Measurements on unstrained Fe2TiO5 (C2/c) find a volume of 10.43 Å³/atom (diffraction). We ran PET-OMat-S (machine-learned potential) on orthorhombic Fe2TiO5 (space group Cmc2_1) (uniaxially strained by +3% along [100]) and found that its V/N is 11.9 Å3/atom. We ran DFT (PBE) on C15 ScAl2 (space group Fd-3m) and found that its lowest Γ-point phonon frequency excluding acoustic modes (imaginary reported as negative) is 158.3 1/cm. When monoclinic Ge3S2Se (space group P2/m) is calculated with PET-OMat-S (machine-learned potential), the formation enthalpy is -0.20 eV per atom. We ran DFT (PBE) on KCuH3 (space group I4/mcm) (+1.5% biaxial strain in the (001) plane) and found that its computed band-gap energy is 0.00 eV.